Simulation summary

Calculations on V$_{3}$Cr$_{3}$Sb$_{2}$ (R32, No. 155) (at 5 GPa) with rSCAN yield a calculated bandgap energy of 0.0 eV.

Calculations on In$_{2}$Ga$_{2}$PSb$_{3}$ (P3m1, No. 156) (at 6 GPa) with r2SCAN0 (remark: doubtful) yield a calculated bandgap energy of 0.5 eV.

Calculations on Na2ZnBr4 (Cmmm) (+2% biaxial strain in the (001) plane, other dimensions held) with MGGAC yield a calculated E$_{g}$ (direct) of 4.536 eV.

Calculations on CsVCl$_{6}$ (C2/m, No. 12) with DFT-HSE06 yield a calculated bandgap energy of 2.1 eV.

Calculations on C5H5Cl3GaN (P21/c) with r2SCAN+D3(BJ) yield a Voigt–Reuss–Hill shear modulus of 4.45 GPa, a Young's modulus E in the Hill approximation of 11.63 GPa and a Poisson's ratio (Hill) of 0.306.

When P (Cmce) is measured, the volume is 19.03 Å³/atom (293 K, diffraction). Calculations on P (Pa$\bar{3}$, No. 205) with vdW-DF3-opt2 yield a mean atomic volume of 31 Å³/atom.

With DFT-r2SCAN, we obtain for Pt$_{6}$NiBi (P4/mmm, No. 123) (remark: doubtful) a mean atomic volume of 16 Å³/atom.

Calculations on Y$_{3}$RhAgPdGa$_{3}$ (P$\bar{6}$, No. 174) (+1.5% axial strain in the [11$\bar{2}$0] direction) with DFT-r2SCAN yield a calculated bandgap energy of 0.0 eV.